DFT results

Bi2InS4Cl in C2/m
functional: hybrid DFT (HSE06)
theoretical least direct gap: 2.46 eV

tetragonal sodium antimony disulfide in P4₁22
functional: hybrid DFT (HSE06)
theoretical least direct gap: 1.54 eV
density: 3.55 g/cm³
energy above competing phases: 7 meV/atom
measured: NaSbS2 (alloy, Fm-3m): smallest direct gap = 2.0 eV (film, optical absorption); NaSbS2 (β, NaCl type, high-temperature modification, Fm-3m): density = 3.6 g/cm³ (X-ray density)

trigonal W₂Tm₃O₃S₄Cl₃ in P3
functional: hybrid DFT (HSE06)
remark: 4f levels left out
theoretical least direct gap: 2.30 eV

Na2TlAlS4 in I-4
functional: hybrid DFT (HSE06)
theoretical least direct gap: 3.07 eV
theoretical band gap with spin-orbit coupling: 3.06 eV
energy above competing phases: 1 meV/atom

Zr3GeO8 in I-42m
functional: hybrid DFT (HSE06)
theoretical least direct gap: 5.92 eV

Li3(NO2)(NO3)2 in P1
functional: r²SCAN+D4
theoretical least direct gap: 2.46 eV

orthorhombic indium oxychloride in Pmmn
functional: hybrid DFT (HSE06)
theoretical least direct gap: 4.11 eV

trigonal PtCa₂Te₂Cl₄ in P3̄m1
functional: hybrid DFT (HSE06)
theoretical least direct gap: 1.44 eV

Tl4OF2 in R-3m
functional: hybrid DFT (HSE06)
theoretical least direct gap: 0.12 eV

pyrite-type ZnSe2 in Pa-3
functional: hybrid DFT (HSE06)
theoretical least direct gap: 2.00 eV

KBe2F5 in P321
functional: r²SCAN+rVV10
theoretical least direct gap: 8.18 eV

hexagonal PtBaNaH₃ in P6₃/mmc
functional: hybrid DFT (HSE06)
theoretical least direct gap: 2.49 eV

orthorhombic GeSb₂O₅ in Cmc2₁
functional: hybrid DFT (HSE06)
theoretical least direct gap: 3.62 eV

orthorhombic ZrGeTe₄ in Cmc2₁
functional: HSE06+D3
theoretical least direct gap: 0.64 eV
density: 6.85 g/cm³
energy above competing phases: -19 meV/atom

orthorhombic antimony trioxide in Ama2
functional: hybrid DFT (HSE06)
theoretical least direct gap: 4.28 eV
measured: Sb2O3 (Pccn): band gap = 3.32 eV (powder, UV-Vis diffuse reflectance)

rhombohedral sodium lanthanum oxide in R3̄m
functional: hybrid DFT (HSE06)
theoretical least direct gap: 5.85 eV

tetragonal Ba₃Na₂Po₂F₄ in I4/mmm
functional: hybrid DFT (HSE06)
theoretical least direct gap: 2.80 eV

rhombohedral GaScBi₂O₆ in R3
functional: hybrid DFT (HSE06)
theoretical least direct gap: 4.45 eV
density: 8.00 g/cm³

cubic BiH₃F₆ in Pm3̄
functional: hybrid DFT (HSE06)
theoretical least direct gap: 7.34 eV
density: 5.67 g/cm³
energy above competing phases: 75 meV/atom

KHoTi2O6 in C2/m
functional: hybrid DFT (HSE06)
remark: 4f levels left out
theoretical least direct gap: 3.73 eV

orthorhombic YIO₄ in Cmcm
functional: hybrid DFT (HSE06)
theoretical least direct gap: 4.93 eV
theoretical band gap with spin-orbit coupling: 4.76 eV

trigonal cadmium hexacyanoosmate(II) in P3̄1m
functional: r²SCAN+rVV10
theoretical least direct gap: 2.97 eV

triclinic NaSb₅S₈ in P1̄
functional: r²SCAN+rVV10
theoretical least direct gap: 1.52 eV

rhombohedral TiURb₂O₆ in R3m
functional: r²SCANh
theoretical least direct gap: 3.10 eV
theoretical band gap with spin-orbit coupling: 2.72 eV
density: 6.64 g/cm³

cubic HfKCsCl₆ in P4̄3m
functional: hybrid DFT (HSE06)
theoretical least direct gap: 5.50 eV

trigonal La₂GeI₂ in P3̄m1
functional: r²SCAN+rVV10
theoretical least direct gap: 0.57 eV

monoclinic RaB₂S₄ in C2/c
functional: hybrid DFT (HSE06)
theoretical least direct gap: 3.86 eV

tetragonal AuLi₃S₂ in P4₂/mcm
functional: hybrid DFT (HSE06)
theoretical least direct gap: 3.17 eV

cubic InYCs₂H₆ in Fm3̄m
functional: hybrid DFT (HSE06)
theoretical least direct gap: 2.09 eV
density: 3.61 g/cm³
energy above competing phases: 252 meV/atom

rhombohedral KH₃Cl₄ in R3m
functional: hybrid DFT (HSE06)
theoretical least direct gap: 7.04 eV

trigonal bismuth oxide in P3̄m1
functional: DFT (r2SCAN)
theoretical least direct gap: 1.92 eV
measured: Bi2O3 (β, tetragonal, P-421c): band gap = 2.58 eV

orthorhombic Hg₂GeO₄ in Fddd
functional: hybrid DFT (HSE06)
theoretical least direct gap: 2.84 eV
density: 8.10 g/cm³
energy above competing phases: -6 meV/atom